{"compound": "cubic ScN", "method": "optB86b-vdW", "lattice parameter a [Å]": 4.487, "lab value": "a = 4.44 Å (diffraction)"}